Simulation summary

Q: What does AM05 give for BaCu2S2 [I4/mmm] (+1% biaxial strain in the (001) plane)?
A: The volume is 18.8 Å^3/atom.
Experimentally, unstrained BaCu2S2 (Pnma) has a volume of 19.67 Å³/atom (diffraction).

Task: estimate the PBEsol result for LaIn₃ [Pm3̄m] (uniaxially strained by +4.5% along [110]).
Answer: volume 26.6 Å^3/atom